Computed values

alpha-quartz silica (P3_221, trigonal), +0.5% (0001) biaxial strain by DFT (PBE) → calculated smallest direct gap 6.138 eV; vs measured: unstrained SiO2 (P42/mnm): optical gap 8.75 eV (single crystal, 290 K, optical absorption threshold)